DFT results

DFT-r2SCAN predicts that Sc4MgCu4Zn [P4/m] has a shear modulus of 45 GPa and a Young's modulus of 114 GPa.

RPBE gives Sc2CuSi [Amm2] (compare: mixture) a RPBE band gap of 0.00 eV.

DFT-r2SCAN predicts that the alpha-Y2TiO5(210) surface has a VBM depth below vacuum of 6.58 eV.

r2SCAN+rVV10 predicts that the Zn3SbTe2(190) surface [Cmc21] has a γ_surf of 0.36 J m-2.

r2SCAN+U gives Ti24Ta2O53 [C2] (remark: the crystal is unstable) a reaction energy for O2 evolution of 1.30 eV per molecule.

DFT-r2SCAN gives CeHf6O9N3 [P1] a shear modulus of 82 GPa and a Young's modulus of 215 GPa.

r2SCAN+rVV10 predicts that CdSb2O6 [P-31m] has a mean atomic volume of 12.7 Å3/atom.

DFT-r2SCAN gives Pt3PbSn5 [P4/nmm] a mean atomic volume of 23.2 Å3/atom.

DFT-r2SCAN predicts that Ag2MgSeI2 [Cmc21] has a crystallographic density Dx of 4.90 g/cm3 and a cohesive energy of the solid of 2.73 eV/atom.

DFT-r2SCAN gives the CsScReIr4Ge2(112) surface [P4/mmm] a γ_surf of 1.25 J m-2.

r2SCAN+rVV10 predicts that Ba7SrTi8O24 [I4mm] has a magnetization M of 0.00 Bohr magnetons per atom.

DFT-r2SCAN predicts that MgWO4·H2O [P-1] has a crystallographic density Dx of 4.52 g/cm3, an energy above the convex hull of competing phases of 19 meV per atom and a cohesive energy of the solid of 5.27 eV/atom.

r2SCAN+D4 gives NiPtP4 [P-1] a magnetization M of 0.00 Bohr magnetons per atom.

DFT-r2SCAN predicts that LiMgScTeO6 [P1] has a formation energy per atom of -2.42 eV/atom.

DFT-r2SCAN gives GdTaO4 [C2/c] a crystallographic density Dx of 8.82 g/cm3, an energy above the convex hull of competing phases of -58 meV per atom and a cohesive energy of the solid of 7.37 eV/atom.

DFT-HSE06 gives CsCuThSe3 [Cmcm] (elements: metals) (remark: another defect is cheaper) a lowest formation energy of an AB + BA antisite defect pair of 2.54 eV.

r2SCAN+rVV10 predicts that antiperovskite La3InO has a magnetization M of 0.00 Bohr magnetons per atom.

DFT-r2SCAN predicts that LiCuMgSe2 [P3m1] has a mean atomic volume of 18.0 Å3/atom.

DFT-r2SCAN gives the YAl2Ge2(01-13) surface [P-3m1] a work function of 4.11 eV.

DFT-r2SCAN predicts that CoIrSi [Pnma] has a max. atomic moment of 1.45 μB, a μ0M of 0.44 T, an absolute DOS spin polarization at EF of 22 % and an energetic preference for ferromagnetism over the lowest-lying alternative ordering of 6 meV per magnetic atom.

r2SCAN+rVV10 gives Li2Si4O9 [Ccc2] a computed energy gap of 6.05 eV.

r2SCAN+rVV10 gives AgHfIrS4 [Ima2] a formation energy per atom of -0.96 eV/atom.

DFT-r2SCAN predicts that ZrPtSn [F-43m] has an ε_elec from r2SCAN of 15.49.

DFT-r2SCAN gives kesterite Cu2ZnSiTe4 a crystallographic density Dx of 5.71 g/cm3, an energy above the convex hull of competing phases of 9 meV per atom and a cohesive energy of the solid of 3.11 eV/atom. Experiment gives Cu2ZnSiTe4 (stannite, I-42m) a density of 5.77 g/cm³ (300 K, X-ray).

r2SCAN+rVV10 gives InGa3 [I-42d] a mean atomic volume of 20.3 Å3/atom.

r2SCAN+rVV10 gives CeThO4 [P-3m1] a shear modulus of 77 GPa and a Young's modulus of 202 GPa.

DFT-r2SCAN gives NaSr7Ir4Nb4O24 [R3] (remark: the magnetic order is undecided) a max. atomic moment of 0.12 μB, a μ0M of 0.02 T, an absolute DOS spin polarization at EF of 62 % and an energetic preference for ferromagnetism over the lowest-lying alternative ordering of 3 meV per magnetic atom.

DFT-HSE06 predicts that GeO2 [C2/c] has a computed minimum direct energy gap of 5.35 eV, a crystallographic density Dx of 4.33 g/cm3 and an energy above the convex hull of competing phases of 47 meV per atom. Experiment gives GeO2 (argutite, P42/mnm) a density of 6.28 g/cm³ (from X-ray cell). Experiment gives GeO2 (rutile, P42/mnm) a band gap of 4.68 eV (10 K, optical absorption).

r2SCAN+U predicts that Ba2LaFe3O8 [P4/mmm] has a magnetization M of 0.00 Bohr magnetons per atom.

band alignment (HSE06, as a correction to r2SCAN) gives the Y2Zr2O7(211) surface [Fd-3m] (against: GaAs) (remark: a learned potential puts a cut that couldn't be used 0.30 J/m² lower) a conduction-band discontinuity ΔEC with respect to GaAs (HSE06 hybrid functional) of 2.53 eV, a hole barrier height Φh from GaAs (HSE06) of 0.53 eV and a minimum carrier injection barrier from GaAs at the lowest-energy surface in HSE06 of 0.53 eV.

DFT-r2SCAN gives InW2O6 [Ima2] a computed minimum direct energy gap of 0.27 eV.

r2SCAN+rVV10 gives Gd2ZrO5 [Cmcm] a magnetization M of 0.00 Bohr magnetons per atom.